{"compound": "CdTeMoO₆", "space_group": "P4̄2₁m", "system": "ultrathin sheet, layer count 1", "method": "HSE06@PBE", "valence band maximum below the vacuum level [eV]": 8.9}
{"compound": "ordered CdS₀.₄Se₀.₂Te₀.₄", "space_group": "R3m", "method": "SevenNet-l3i5 (machine-learned potential)", "cell volume per atom [Å³ per atom]": 31}
{"compound": "rutile (TiO₂)", "system": "(110)-oriented surface, 9.7 Å thick layer", "experimental value": "TiO2 (rutile, P42/mnm): electron affinity 3.9 eV (approximate)", "method": "DFT-PBEsol", "electron affinity χ [eV]": 5.9}
{"compound": "ScVBr₆", "space_group": "P3̄1m", "system": "Ti_Sc center, 1 out of 6", "method": "DFT-r2SCAN", "remark": "doubtful", "N(E) within ~0.4 eV of E_F [states/eV per atom]": 0.381, "spin polarisation near the Fermi level [%]": 99.26}
{"compound": "In₂S₃", "space_group": "Imm2", "experimental value": "In2S3 (R-3c): volume 21.83 Å³/atom (diffraction)", "method": "PET-OMAD-S (machine-learned potential)", "cell volume per atom [Å³ per atom]": 26}
{"compound": "IrPtCu₂Al₈", "space_group": "P422", "method": "DFT-PBE", "cell volume per atom [Å³ per atom]": 16}
{"compound": "LaCu₂Ge₂", "space_group": "I4/mmm", "system": "(100)-oriented surface, 6.4 Å thick layer", "method": "DFT-PBE", "N(E) within ~0.2 eV of E_F [states/eV per atom]": 0.567}
{"compound": "ordered Ta₀.₂₅Nb₀.₇₅O₂", "space_group": "Cmmm", "system": "neutral V_O center (site 2 of 3), 24-atom supercell, referenced to the pure elements", "method": "DFT-PBEsol", "defect formation enthalpy ΔH_f [eV]": 5.7}
{"compound": "zinc-blende Si₀.₅Ge₀.₅", "system": "(110)-oriented surface, 5.9 Å slab, dangling bonds saturated with H", "method": "PW91", "electron affinity χ [eV]": 3.2}
{"compound": "BiSeI", "space_group": "Pnma", "system": "(010) surface, 6.3 Å film", "experimental value": "BiSeI (Pnma): smallest direct gap 1.39 eV (film, room-temperature photoluminescence peak)", "method": "HSEsol", "calculated direct gap E_g,dir [eV]": 2.098}
{"compound": "FeB-type TiSi", "system": "(100)-oriented surface, 13.1 Å thick layer", "method": "DFT-PBE", "N(E) within ~0.2 eV of E_F [states/eV per atom]": 0.555}
{"compound": "ordered Si₀.₆₂₅Ge₀.₃₇₅", "space_group": "P4̄3m", "method": "revPBE", "bulk elastic modulus [GPa]": 75}
{"compound": "Mg2PtSi", "space_group": "P63/mmc", "system": "(10-10) surface, 11.0 Å film", "method": "DFT-PBE", "work function φ [eV]": 3.6}
{"compound": "K₄ZnP₂", "space_group": "R3̄m", "system": "Ga_Zn center, biaxially strained by +3% in the ordered crystal's own (0001) plane, 1 out of 4", "method": "DFT-PBEsol", "lattice parameter along the a axis [Å]": 5.745, "unit cell dimension c [Å]": 25.67, "volumetric strain based on volume per atom [%]": 0.045}
{"compound": "TiSnSe₂Te₂", "space_group": "Pm", "system": "neutral V_Se center (next to 2 Sn and 1 Ti), 24-atom supercell", "method": "r2SCAN+D3(BJ)", "N(E) within ~0.4 eV of E_F [states/eV per atom]": 0.396}
{"compound": "ordered Al₀.₂₅In₀.₅Ga₀.₂₅P₀.₇₅As₀.₂₅", "space_group": "Cm", "method": "PBE+D3(BJ)+SOC", "remark": "doubtful: it includes the strain energy of another functional's geometry", "heat of formation [eV per atom]": -0.3}